DFT results

| Formula | Space group | System | measured | Method | Result |
|---|---|---|---|---|---|
| (203)-oriented TlDy$_3$S surface | Pnma | - | - | r2SCAN+rVV10 | surface energy 1.29 J/m2 |
| rock-salt zirconium(III) nitride | Fm-3m | - | shear modulus = 157 GPa (cubic rocksalt), Young's modulus = 340 GPa (sound velocity) | DFT (r2SCAN) | shear modulus 158 GPa; Young's modulus 396 GPa |
| Ruddlesden-Popper Sr2TiO4 | I4/mmm | - | optical gap = 3.46 eV (from a Tauc plot for an indirect gap, at an unstated temperature, by diffuse reflectance, on a powder) | hybrid DFT (HSE06) | calculated least direct gap 3.71 eV; calculated band gap with spin-orbit coupling 3.54 eV |
| strontium tellurate | Pbcn | - | volume = 15.40 Å³/atom (295 K, diffraction) | r2SCAN+rVV10 | volume 15.2 Å³/atom |
| In$_5$Pd$_2$Sc$_4$ | Pbam | - | - | DFT (r2SCAN) | energy of formation -0.64 eV/atom |
| Cr$_6$ZrSi$_6$ | P6/mmm | - | - | DFT (r2SCAN) | energy of formation -0.27 eV/atom |
| rhombohedral Sb2Te3 | R-3m | - | volume = 31.97 Å³/atom (302 K, diffraction) | r2SCAN+rVV10 | volume 32.8 Å³/atom |
| PtSiSb | Pbca | - | - | HSE06+D3 | calculated band gap 0.43 eV |
| Al$_2$InPd$_5$ | I4/mmm | - | - | DFT (r2SCAN) | root-mean-square Fermi velocity 7.73 10⁵ m/s; plasma frequency along a 5.67 eV; plasma frequency along b 5.67 eV; plasma frequency along c 6.71 eV |
| IrSc$_3$Si$_3$ | Pnma | - | - | Meep, on r2SCAN | wire-grid extinction ratio at 365 nm 29.0 dB; wire-grid transmittance at 365 nm 65 % |
| Al$_3$YC$_3$ | P6$_3$/mmc | - | - | DFT (r2SCAN) | density 3.91 g/cm³; energy above competing phases -79 meV/atom; cohesive energy 5.82 eV/atom |
| Rb2CdSnO4 | I-4 | - | - | hybrid DFT (HSE06) | complexity factor of the holes in HSE06 0.9; hole mass in HSE06, in the lightest direction 1.72 mₑ; hole mass in HSE06, in the heaviest direction 3.29 mₑ; least vertical distance from the holes' band to the next, near its edge, in HSE06 0.32 eV; assured complexity factor of the holes in HSE06 0.9; assured density-of-states mass of the holes in HSE06 2.40 mₑ |
| FeZnF$_4$ | Cmmm | - | - | r2SCAN+U | density 4.60 g/cm³; energy above competing phases 7 meV/atom |
| Bi$_2$InRb$_3$ | Ibam | - | - | DFT (r2SCAN) | net moment 0.00 μB/atom |
| Al$_2$Zn$_3$Ba | Cmcm | - | - | DFT (r2SCAN) | resistivity at 300 K of a square wire 8 nm wide in r2SCAN, with any correction for spin-orbit coupling 46.7 μΩ cm; Drude lifetime of the electrons at 300 K in r2SCAN, with any correction for spin-orbit coupling 10.8 fs; phonon-limited resistivity at 77 K by Ziman's formula in r2SCAN, with any correction for spin-orbit coupling 6.56 μΩ cm; plasma energy in r2SCAN, with any correction for spin-orbit coupling 3.53 eV; rise of the phonon-limited resistivity with temperature at 300 K in r2SCAN, with any correction for spin-orbit coupling 0.358 % per K; ratio of the highest to the lowest resistivity by direction in r2SCAN, with any correction for spin-orbit coupling 1.56 |
| chalcopyrite-type zinc tin diphosphide | - | - | density = 4.527 g/cm³ (chalcopyrite, X-ray) | DFT (r2SCAN) | density 4.52 g/cm³; energy above competing phases -26 meV/atom; cohesive energy 3.15 eV/atom |
| Ga$_3$LiP$_2$Se$_2$ | P-4m2 | - | - | DFT (r2SCAN) | net moment 0.00 μB/atom |
| ErFe4B | P6/mmm | (10-11) surface | - | DFT (r2SCAN) | work function 3.64 eV |
| InO(OH) | Pmn21 | - | - | strained cells' levels (r2SCAN, without spin-orbit coupling) | holes' deformation potential 1.9 eV |
| ilmenite-type calcium metastannate | - | temperature: 300, mass of: Ca, mass: 112.4 | - | Boltzmann equation in the hybrid HSE06, with Ca's mass set to 112.4 | share of the lattice thermal conductivity that is tunnelling between modes at 300 K by the Boltzmann equation in HSE06, with one element's mass changed 2.28 %; share of the heat-carrying phonons' scattering that is by four-phonon collisions at 300 K by the Boltzmann equation in HSE06, with one element's mass changed 4.0 %; free path beyond which half of the heat is carried at 300 K by the Boltzmann equation in HSE06, with one element's mass changed 90.1 nm; lattice thermal conductivity along a at 300 K by the Boltzmann equation in HSE06, with one element's mass changed 10.64 W/(m K); lattice thermal conductivity along b at 300 K by the Boltzmann equation in HSE06, with one element's mass changed 10.64 W/(m K); lattice thermal conductivity along c at 300 K by the Boltzmann equation in HSE06, with one element's mass changed 8.77 W/(m K) |
| CdSc2S4 | Fd-3m | - | - | hybrid DFT (HSE06) | net moment 0.00 μB/atom |
| BiSbSeBr | R-3m | start: r²SCAN | - | G0W0 from r2SCAN | least direct gap by G0W0 from r2SCAN 0.75 eV; excess of the least direct gap over the band gap by G0W0 from r2SCAN 0.09 eV |
| PtLi$_2$O$_2$ | Immm | - | - | phonons at Γ and the response to a field (r2SCAN+rVV10) | static permittivity, as AMSET was given it 13.4; polar phonon's effective energy 63 meV |
| Y$_3$Te$_2$S | P-3m1 | - | - | r2SCAN+rVV10, with independent particles | film's extinction coefficient k at 193 nm 1.94; film's refractive index n at 193 nm 1.97 |